| formula | symmetry | case | theory | remark | result | lab value |
|---|---|---|---|---|---|---|
| Sn$_5$Ge$_4$ | R$\bar{3}$m, #166 | - | r²SCAN | - | formation enthalpy 0.14 eV/atom | - |
| ZrNb$_3$Fe$_8$ | P3m1, #156 | - | GGA-PBEsol | the magnetic order is undecided | maximum atomic magnetic moment μ$_{max}$ 1.30 Bohr magnetons; saturation magnetisation μ_0M_s 0.13 T; absolute value of the spin polarization at E$_F$ 5 % | - |
| HfNbMn3Zn | P63mc | (20-23) surface | r²SCAN | - | surface energy 2.27 J m⁻² | - |
| WRuIr2Pt | C2/m | - | r²SCAN | - | formation enthalpy -0.28 eV/atom | - |
| Ca2FeMoO6 | P-1 | - | r²SCAN+U | - | average volume per atom 11.6 Å³ per atom | Ca2FeMoO6 (P21/c): volume = 11.52 Å³/atom (diffraction) |
| BaCu$_2$O$_3$ | I4$_1$/amd, #141 | - | HSE06 | - | theoretical E$_g$ 2.73 eV | - |
| BiTiO$_3$ | Fd$\bar{3}$m, #227 | - | r²SCAN+U+rVV10 | - | average volume per atom 13.1 Å³ per atom | - |
| MnF$_4$ | Cmce, #64 | - | r²SCAN+U | - | formation enthalpy -2.38 eV/atom | MnF4 (phase not stated): formation enthalpy = -1108 kJ/mol (298 K) |
| Mo3Al2C | P4132 | - | r²SCAN | - | modulus of elasticity in shear 91 GPa; elastic modulus 241 GPa | - |
| SnGe$_2$O$_5$ | P$\bar{1}$, #2 | - | r²SCAN+rVV10 | - | average volume per atom 11.6 Å³ per atom | - |
| Ti$_4$MnInGaAl | Pmmm, #47 | - | r²SCAN | - | modulus of elasticity in shear 42.3 GPa; elastic modulus 112 GPa | - |
| Ge | P43212 | - | HSEsol | - | formation enthalpy 0.15 eV/atom | - |